Simulation summary

| formula | symmetry | functional | result | experimental value |
|---|---|---|---|---|
| Y6Ir5Al7 | P63/mcm | r2SCAN meta-GGA | plasma frequency 1.67 eV; rms Fermi velocity 2.13 ×10⁵ m/s; resistivity times mean free path 40.5 ×10⁻¹⁶ Ω m²; lowest plasma frequency 1.52 eV; highest plasma frequency 1.95 eV; resistivity times mean free path along best axis 30.8 ×10⁻¹⁶ Ω m² | - |
| C10H8CdClN3S | P-1 | r2SCAN+rVV10 | volume 11.5 Å³ per atom | volume = 12.03 Å³/atom (293 K, diffraction) |
| triclinic C22H15Cl2O6P | P1 | r2SCAN+rVV10 | gap slope with pressure -74.7 meV/GPa; calculated gap slope with log volume 0.88 eV; calculated least direct gap slope with log volume 0.94 eV; hydrostatic bulk modulus 11.8 GPa | - |
| Pr3Sn5 | Cmcm | r2SCAN meta-GGA | mean Bader charge (Pr) 1.34 e; mean Bader charge (Sn) -0.80 e | - |